First-principles data

## strontium lithium zinc arsenide (Sr₃Li₂Zn₂As₄) in P3̄m1, #164
PBEsol results
mean atomic volume: 22.6 Å3/atom

## vanadium boride (VB₃) in R3̄m, #166, ε_[11̄00] = -1.6%, uniaxial
PET-MAD-S 1.6 (machine-learned potential) results
mean atomic volume: 7.7 Å3/atom

## lutetium titanium tantalum oxide (LuTiTaO₆) in P3̄1c, #163
HSE06 results
mean atomic volume: 12.2 Å3/atom

## Cu₃AuZn intermetallic in C2/c, #15
HSE06 results
mean atomic volume: 13.6 Å3/atom

## francium magnesium phosphide (Fr₄MgP₂) in R3̄m, #166
HSE06 results
mean atomic volume: 48.3 Å3/atom

## Sc₅LuSiSe₃S₂ in Cm, #8
PBEsol results
mean atomic volume: 19.2 Å3/atom

## Ti5VAg8 in Cmmm, -2.4% biaxial strain in the (001) plane
PBEsol results
remark: not the ground state
mean atomic volume: 15.7 Å3/atom

## SnSiAs2 in I-42d
PBEsol results
mean atomic volume: 23.2 Å3/atom

## magnesium gallium hafnium oxide (MgGa₂HfO₆) in R3, #146, ε_[0001] = +1.5%, uniaxial
PBEsol results
mean atomic volume: 10.6 Å3/atom

## HfTa₂Fe₃ intermetallic in P4/mmm, #123
OFR2 results
mean atomic volume: 14.3 Å3/atom

## copper hafnium selenide (Cu₂HfSe₃) in C2/m, #12
PBEsol results
mean atomic volume: 20.1 Å3/atom

## Li₂SiS₂Se in Imm2, #44
PET-OMAD-S (machine-learned potential) results
mean atomic volume: 20.1 Å3/atom

## FeBiO4 in I41/a, at 3 GPa
PBEsol results
mean atomic volume: 12.0 Å3/atom

## CIN in R3m, #160
SevenNet-0+D3(BJ) (machine-learned potential) results
mean atomic volume: 25.1 Å3/atom

## AuAg₂SnBi intermetallic in P3m1, #156
WC results
mean atomic volume: 23.6 Å3/atom

## VSi₄C₅ in R3m, #160
r2SCAN results
mean atomic volume: 10.6 Å3/atom

## barium lead sulfide (Ba₂PbS₃) in P3̄m1, #164, ordering with P3̄m1 symmetry, 33% of pairs unlike
HSE06 results
mean atomic volume: 30.7 Å3/atom

## FePt₃Cd₂ intermetallic in P4/mmm, #123
PBEsol results
mean atomic volume: 15.6 Å3/atom

## La2CoNiCu2Si4 in P4mm, -1.5% biaxial strain in the (110) plane
r2SCAN results
mean atomic volume: 16.2 Å3/atom

## strontium scandium oxide (SrScO₃) in Pm3̄m, #221
BEEF-vdW results
mean atomic volume: 14.3 Å3/atom

## PdO₂F₅ in P1, #1
r2SCAN+D3(BJ) results
mean atomic volume: 12.2 Å3/atom

## Al₂GaPdIr₂Ti₃ in Amm2, #38
PET-MAD-S 1.6 (machine-learned potential) results
mean atomic volume: 15.3 Å3/atom

## Mg₅Ag₆Pb intermetallic in Immm, #71
HSE06 results
mean atomic volume: 19.3 Å3/atom

## magnesium lanthanum zirconium oxide (MgLa₂ZrO₆) in R3̄, #148, under biaxial strain of +0.5% in the (0001) plane
PBEsol results
mean atomic volume: 13.1 Å3/atom

## ruthenium zirconium nitride (RuZr₂N) in Immm, #71
r2SCAN results
mean atomic volume: 16.3 Å3/atom

## Hf2ZrNiSi4 in Pmm2
r2SCAN results
mean atomic volume: 16.3 Å3/atom

## Ag2Cr2SnS6 in C2
r2SCAN results
mean atomic volume: 22.3 Å3/atom

## C₆H₅NO₃ in P2₁/m, #11, at p = 1 GPa
r2SCAN+D3(BJ) results
mean atomic volume: 9.0 Å3/atom
measured: C6H5NO3 (P21/m) at ambient pressure: volume 9.91 Å³/atom (125 K, diffraction)

## ReNi₇ intermetallic in Fm3̄m, #225
SevenNet-0 (machine-learned potential) results
mean atomic volume: 11.3 Å3/atom

## BiSF in P63mc
BEEF-vdW results
mean atomic volume: 23.0 Å3/atom

## Sc₄RhCo₂Zn intermetallic in R3̄m, #166
r2SCAN results
remark: doubtful: a missing or small moment may come from starting with too little spin, or none
mean atomic volume: 16.2 Å3/atom

## Ta₂Cd intermetallic in I4/mmm, #139
WC results
mean atomic volume: 18.5 Å3/atom